DFT results

RhCo (space group P-6m2, No. 187)
functional: vdW-DF
lowest optical phonon at the zone centre (negative if imaginary): 139.2 cm⁻¹

Cd2Sc2AlGaO8 (space group Pm), on the lattice of Mg2Sc2AlGaO8
functional: DFT (PBEsol)
mean electron effective mass: 0.43 electron masses

Ba2TiTaO6 (space group P4/mmm), -3% biaxial strain in the (110) plane
functional: MACE-MPA-0 (machine-learned potential)
volume: 13 Å³ per atom

Mn2P2S3Se3 (space group Cm, No. 8), under biaxial strain of -1% in the (001) plane
functional: rev-vdW-DF2
largest spin moment on one atom: 4.126 μB
energy relative to the unstrained cell: 1.730 meV/atom
mean in-plane stress, positive in tension: -1.223 GPa
experimental value: unstrained MnPS1.5Se1.5 (alloy, layered rhombohedral, MnPSe3 type, R-3): ordered moment = 4.37 μB (for Mn, 15 K, neutron magnetic PDF)

MgZnSe2 (space group R3m, No. 160), +0.5% uniaxial strain parallel to [11-20]
functional: DFT (PBEsol)
lattice constant a: 4.080 Å
lattice constant c: 20.11 Å
density: 4.240 g/cm³
mean distance to the nearest neighbour: 2.472 Å
shortest distance from Se to its first shell of neighbours: 2.438 Å
longest distance from Se to its first shell of neighbours: 2.578 Å

NbSiC2 (space group P3m1, No. 156)
functional: SCAN
density of states within about 0.2 eV of the Fermi level: 0.570 states/eV per atom
mean Fermi velocity: 3.025 10⁵ m/s

Ge3Sn3N8 (space group P-6, No. 174)
functional: MACE-MPA-0 (machine-learned potential)
bulk modulus: 121 GPa

Mn2Pd3Ni3 (space group P4mm, No. 99)
functional: PET-OMat-S (machine-learned potential)
remark: without LO-TO splitting
highest zone-center phonon frequency: 254 cm⁻¹